{"compound": "Sr2CaCu3O6", "space_group": "C2/m", "method": "GAM", "E_f [eV/atom]": -1.40}
{"compound": "MgAg2TiS4", "space_group": "I-4", "method": "HSE06", "E_f [eV/atom]": -0.96}
{"compound": "Hf3SnS8", "space_group": "R-3m", "method": "r2SCAN", "E_f [eV/atom]": -1.45}
{"compound": "ZrNbFe2Co2", "space_group": "Imm2", "method": "PBEsol", "E_f [eV/atom]": -0.25}
{"compound": "Ti4GaAlN2", "space_group": "P-6m2", "method": "LDA", "remark": "doubtful: it includes the strain energy of another functional's geometry", "E_f [eV/atom]": -1.56}
{"compound": "IrBiO4", "space_group": "P2_1/c", "method": "MACE-MPA-0 (machine-learned potential)", "E_f [eV/atom]": -1.11}
{"compound": "In3Al4P2As5", "space_group": "Cm", "method": "r2SCAN+D3(BJ)-ATM", "E_f [eV/atom]": -0.51}
{"compound": "La2Pd4InAl", "space_group": "P-3m1", "method": "HSE06", "remark": "doubtful: it includes the strain energy of another functional's geometry", "E_f [eV/atom]": -1.00}
{"compound": "Ba4As2Se", "space_group": "Fd-3m", "method": "WC", "remark": "doubtful: it includes the strain energy of another functional's geometry", "E_f [eV/atom]": -1.27}
{"compound": "ScZr8", "space_group": "I4/mmm", "method": "r2SCAN+SOC", "remark": "doubtful: it includes the strain energy of another functional's geometry", "E_f [eV/atom]": 0.05}
{"compound": "NaBTiO4", "space_group": "I-4", "method": "r2SCAN+D3(BJ)-ATM", "E_f [eV/atom]": -2.79}
{"compound": "ordered In0.25Ga0.75Se", "space_group": "Cm", "system": "two-dimensional structure, 1-layer slab", "method": "r2SCAN+D3(BJ)", "E_f [eV/atom]": -0.61}
{"compound": "TaNb5Co4Cu2", "space_group": "I4/mmm", "method": "PBEsol", "E_f [eV/atom]": -0.03}
{"compound": "hexagonal vanadium disilicide", "method": "SCAN", "remark": "doubtful: it includes the strain energy of another functional's geometry", "E_f [eV/atom]": -0.43, "measured": "formation enthalpy = -112 kJ/mol (give or take 0.021, by high-temperature calorimetry)"}
{"compound": "TiSnPtS4Se2", "space_group": "Cm", "method": "PET-OMat-S+D3(BJ) (machine-learned potential)", "remark": "doubtful: it relaxed to a cell whose proportions differ from the given one's by over 8%", "E_f [eV/atom]": -0.71}
{"compound": "Nb3As2P", "space_group": "Imm2", "method": "MACE-MPA-0 (machine-learned potential)", "E_f [eV/atom]": -0.76}
{"compound": "Ga5AlAs4Sb2", "space_group": "Pmm2", "method": "MACE-MPA-0 (machine-learned potential)", "E_f [eV/atom]": -0.28}
{"compound": "Al2Ge2O7", "space_group": "C2/c", "method": "PBEsol", "E_f [eV/atom]": -2.28}
{"compound": "Zr6Co6Li2Ni", "space_group": "Immm", "method": "PBEsol", "E_f [eV/atom]": -0.24}
{"compound": "La6In2Al", "space_group": "P-62m", "method": "r2SCAN", "E_f [eV/atom]": -0.40}
{"compound": "BaAgCuSe2", "space_group": "Cmme", "method": "PBEsol", "E_f [eV/atom]": -0.84}
{"compound": "TlAuI6", "space_group": "C2/m", "method": "HSE06", "E_f [eV/atom]": -0.32}
{"compound": "ScCr3W2", "space_group": "Cm", "method": "HSE06", "E_f [eV/atom]": 0.80}
{"compound": "Zr3Pt2AuAl3", "space_group": "P-62m", "method": "rVV10", "remark": "doubtful: it includes the strain energy of another functional's geometry", "E_f [eV/atom]": -0.83}